First-principles data

crystal  space group  case  theory  remark  result  observed
Ba₂Ni₃  #164  -  rev-vdW-DF2  -  formation energy -0.1 eV/atom  -
Sr  #221  spin polarization neglected  r²SCAN+rVV10  -  V/N 57 A^3/atom  Sr (Fm-3m): volume = 56.32 Å³/atom (diffraction)
TlTiWO₅F  #46  (010) face  DFT (r2SCAN)  -  surface energy per unit area 0.6 J/m^2  -
ZrNb2C3  Immm  -  DFT (r2SCAN)  +0.21 eV on another face  adsorption energy E_ads of O at the r2SCAN level -0.051 eV  -
As₂O₂Te  #139  -  r²SCAN+rVV10  -  magnetization M 0.0 μB/atom  -
LaCo2Ga5  Immm  (101) surface  DFT (r2SCAN)  -  vacuum work function 4.6 eV  -
MgP₂  #33  W-for-P substitution (W_{P})  the study of a defect (r²SCAN, against HSE06's band edges)  -  ΔE_f of the defect at midgap under optimal growth conditions for its formation 5.82 eV; defect formation energy E_f (most stable site, E_F at mid-gap, growth conditions favoring the defect) 5.82 eV  -
Ba₂CeO₄  #55  -  DFT (r2SCAN)  -  formation energy -3.2 eV/atom  -
Bi₂₄ZrSb₇S₄₈  #1  (011) face  r²SCAN+rVV10  -  surface energy per unit area 0.4 J/m^2  -
KNiIO6  P312  -  r²SCAN+U  -  G-modulus 33 GPa; Young modulus 85 GPa  -
ScS  P63/mmc  -  DFT (PBEsol)  -  bulk modulus 111 GPa  -
CdZn₃Se₄  #31  (100) face  r²SCAN+rVV10  -  surface energy per unit area 0.5 J/m^2  -
BaIn2P2  P63/mmc  neutral In vacancy, In-rich  DFT (r2SCAN)  -  E_f 2.8 eV  -
sulvanite Cu₃NbS₄  #215  -  DFT (r2SCAN)  -  crystal density 4.14 g/cm^3; energy above the lowest-energy combination of other phases -59 meV per atom; atomisation energy per atom 4.46 eV/atom  -
Sc₂Mg₃Ru  #123  -  r²SCAN+rVV10  -  magnetization M 0.0 μB/atom  -
Pd₃Pb₂As  #36  (100) face  RPA, on RPBE's structures  -  ΔE_H* (RPA) 0.04 eV; RPA adsorption energy of CO -0.45 eV; RPA adsorption energy of H relative to that of CO 0.49 eV  -
CaAgGe  #189  -  DFT (r2SCAN)  -  G-modulus 34 GPa; Young modulus 87 GPa  -
Pb2Bi2Te5  P-3m1  -  HSE06+D3  -  calculated min. direct gap 0.81 eV; calculated energy gap including spin-orbit interaction 0.14 eV; crystal density 8.37 g/cm^3; energy above the lowest-energy combination of other phases 4 meV per atom  Pb2Bi2Te5 (Pb2Bi2Se5 type, P-3m1): density = 8.1 g/cm³ (film, from lattice parameters, electron diffraction)
BaSrZrSnO6  F-43m  (210) surface  r²SCAN+rVV10  may be polar  surface energy per unit area 1.8 J/m^2  -
Y₂Se₅O₁₃  #2  -  r²SCAN+rVV10  -  crystal density 4.48 g/cm^3; energy above the lowest-energy combination of other phases -5 meV per atom; atomisation energy per atom 4.65 eV/atom  -
TiZn2Al  P4/mmm  (001) surface  DFT (r2SCAN)  -  surface energy per unit area 1.8 J/m^2  -
Ca₄CoO₆  #167  -  r²SCAN+rVV10  -  V/N 12 A^3/atom  -
Hf4N5  I4/m  -  r²SCAN, harmonic  -  lowest Γ-point optical phonon frequency (r2SCAN, negative if imaginary) 75 1/cm; maximum Γ-point phonon frequency ω_max (r²SCAN, no non-analytic term correction) 602 1/cm; lowest cell-doubling phonon frequency (r2SCAN, negative if imaginary) 52 1/cm; r2SCAN imaginary soft-mode frequency (most negative value, 0 if none) 0 1/cm; highest phonon frequency calculated with r2SCAN 674 1/cm; first moment of the normalized r2SCAN phonon density of states 342 1/cm  -
CuHg₂BS₄  #82  (100) face  DFT (r2SCAN)  -  ionization energy 5.1 eV  -